Computed values

crystal  symmetry  system  functional  remark  result  measured
Sr2CaGa2Ge2  Immm  (010) surface, 9.2 Å film  optB88-vdW  -  density of states within about 0.2 eV of the Fermi level 0.563 states/eV per atom  -
PdZrSb₂  -  (100) film, ca. 8 Å thick, in the ordered crystal's own setting, outermost Sb sites occupied by Sn  PBEsol  -  density of states within about 0.2 eV of the Fermi level 0.698 states/eV per atom  -
MgPtIn₄(100)  I4/mcm  3.4-Å-thick slab  PBEsol  doubtful  density of states within about 0.2 eV of the Fermi level 0.464 states/eV per atom  -
Mg2NiGa3  -  (010) film, about 8 Å thick (on the ordered crystal's own axes), with Li for the outermost Mg  HSE06  doubtful  density of states within about 0.2 eV of the Fermi level 0.266 states/eV per atom  -
IrRhCoAl3  P4mm  -  HSEsol  -  density of states within about 0.2 eV of the Fermi level 0.217 states/eV per atom; spin polarisation near the Fermi level 35.28 %; largest spin moment on one atom 1.190 μB  -
FeIr2Pd  R3m  (11-20) surface, 6.7 Å film  r²SCAN  -  density of states within about 0.2 eV of the Fermi level 0.916 states/eV per atom; spin polarisation near the Fermi level 23.15 %; largest spin moment on one atom 3.279 μB  -
ScAu  Pm-3m  (110) surface, 4.7 Å film  HSE06  -  density of states within about 0.2 eV of the Fermi level 0.644 states/eV per atom  -
FeB4  Pnnm  (010) surface, 10.5 Å film  r²SCAN  -  density of states within about 0.2 eV of the Fermi level 0.269 states/eV per atom  -
Cu₃InSe₄(100)  I-42m  11.2-Å-thick slab  r²SCAN  -  density of states within about 0.2 eV of the Fermi level 0.568 states/eV per atom  -
HfTaSi(100)  P4/nmm  7.6-Å-thick slab  HISS  -  density of states within about 0.2 eV of the Fermi level 0.684 states/eV per atom  -
NiAgIn₂  Imm2  -  r²SCAN  -  density of states within about 0.2 eV of the Fermi level 0.427 states/eV per atom; mean Fermi velocity 7.485 10⁵ m/s  -
TiTaSi  -  (100) film, ca. 11 Å thick, in the ordered crystal's own setting, outermost Ti sites occupied by Hf  PBEsol  -  density of states within about 0.2 eV of the Fermi level 0.785 states/eV per atom  -
Pd₄Ge  Cmmm  -  PBEsol  -  density of states within about 0.2 eV of the Fermi level 0.454 states/eV per atom; shear modulus (Hill average) 55.01 GPa; Young's modulus (Hill average) 149.5 GPa; Poisson's ratio (Hill average) 0.359; longitudinal speed of sound in a polycrystal 4.833 km/s; transverse speed of sound in a polycrystal 2.267 km/s  -
Hf₂Nb₂C₃(001)  C2/m  5.3-Å-thick slab  HSE06  -  density of states within about 0.2 eV of the Fermi level 0.457 states/eV per atom  -
SnGe  C2/m  -  PBEsol+SOC  -  density of states within about 0.2 eV of the Fermi level 0.434 states/eV per atom  -
La5CoAu2  Pbam  (100) surface, 4.5 Å film  PBEsol  -  density of states within about 0.2 eV of the Fermi level 1.298 states/eV per atom  -
PdSn  Pnma  -  rev-vdW-DF2  -  density of states within about 0.2 eV of the Fermi level 0.248 states/eV per atom  -
TiRh2  Pnma  (100) surface, 10.5 Å film  PBEsol  -  density of states within about 0.2 eV of the Fermi level 0.814 states/eV per atom  -
Au₇Zn₂Ga₂(010)  Imm2  18.5-Å-thick slab  HSE06  -  density of states within about 0.2 eV of the Fermi level 0.238 states/eV per atom  -
Ti₄AlC₂S  P-6m2  -  GAM  -  density of states within about 0.2 eV of the Fermi level 0.273 states/eV per atom  -
SrCuNiP₂(100)  I-4m2  10.0-Å-thick slab  HSEsol  -  density of states within about 0.2 eV of the Fermi level 0.240 states/eV per atom  -
VW₃(110)  Fm-3m  4.4-Å-thick slab  mBEEF  doubtful  density of states within about 0.2 eV of the Fermi level 1.162 states/eV per atom  -
V₈Au  I4/mmm  -  r2SCAN+SOC  -  density of states within about 0.2 eV of the Fermi level 0.958 states/eV per atom  -
CaMn₂Bi₂  P2₁/m  -  LDA  not the ground state  density of states within about 0.2 eV of the Fermi level 0.657 states/eV per atom; spin polarisation near the Fermi level -20.57 %; largest spin moment on one atom 3.808 μB  CaMn2Bi2 (P-3m1): ordered moment = 3.85 μB (for Mn, at 5 K, by neutron diffraction, on a powder)